In experiments on unstrained AlN (wurtzite, P63mc), the bulk modulus is 210 GPa (300 K). With DFT (PBEsol), we obtain for wurtzite AlN (space group P63mc) (+0.75% uniaxial strain along [11-20]) a bulk elastic modulus of 199 GPa. With DFT-LDA, we obtain for zinc blende beryllium sulphide a hole effective mass (harmonic mean over directions) of 0.447 m_e. In experiments on LiZnP (F-43m) at ambient pressure, the highest zone-centre phonon is 363 cm⁻¹ (Raman scattering). With DFT (PBEsol), we obtain for LiZnP (space group F-43m) (at 12 GPa) (remark: without LO-TO splitting) an ω_max(Γ) of 457 cm-1. Calculations on ordered Ga0.25Al0.75As (space group #115) with DFT (PBEsol) yield an elastic stiffness c13 of 53.24 GPa, an elastic stiffness c33 of 107.9 GPa, an elastic stiffness c44 of 51.86 GPa, a ν (Hill average) of 0.263, a Vickers hardness H_V from an empirical formula of 6.081 GPa and a longitudinal sound speed in the polycrystalline material of 5.538 km/s. In experiments on HgS (F-43m), the volume is 25.05 Å³/atom (diffraction). Calculations on mercuric sulfide (space group #36) with DFT (PBE) yield an average volume per atom of 27.2 Å^3/atom. In experiments on TiO2 (I41/amd), the volume is 12.01 Å³/atom (diffraction). With PET-OMAD-S (machine-learned potential), we obtain for anatase TiO2 (space group I41/amd) an average volume per atom of 11.3 Å^3/atom. With vdW-DF-C09, we obtain for monoclinic sodium azide a relative energy E_rel (reference: R-3m structure) of -3.50 meV/atom. Calculations on Ru2Si (space group #189) with SCAN yield a D(E) averaged from about 0.2 eV below to about 0.2 eV above E_F of 0.636 states/eV per atom.